DFT results

[MGGAC] indium arsenate (I-4, no. 82) (remark: doubtful): m_h* (harmonic average over directions) = 4.849 m₀
[GGA-PBEsol] infinite-layer CuO2Sr (P4/mmm, no. 123), [110], [001] shear strain component = +6.75% (remark: without LO-TO splitting): maximum zone-center phonon frequency (no LO-TO splitting) = 517 cm⁻¹ [measured: unstrained CuO2Sr (Cmcm): highest zone-centre phonon = 580 cm⁻¹ (single crystal, polarized far-infrared reflectivity fit)]